In the lab, LaNbO4 (C2/c) shows an optical gap of 4.35 eV (from a fit that allows for excitons, at an unstated temperature, by diffuse reflectance, on a powder). the scheelite LaNbO4 (001) surface (8.8 Å film) was studied in PBEsol, where its theoretical band gap equals 3.88 eV. the HfGeO4 (100) surface (Cmmm, orthorhombic) (6.6 Å film) was studied in HSE06@PBE, where its theoretical band gap equals 3.13 eV. the 2H-AuAlO2 (10-10) surface (12.7 Å film) was studied in PBE, where its theoretical band gap equals 0.26 eV. When bulk AlP (F-43m) is measured, the band gap is 2.45 eV (300 K, indirect absorption edge). Within r2SCAN0, the (110) surface of zinc-blende AlP (F-43m) (7.7 Å film) is found to have a theoretical band gap of 2.97 eV.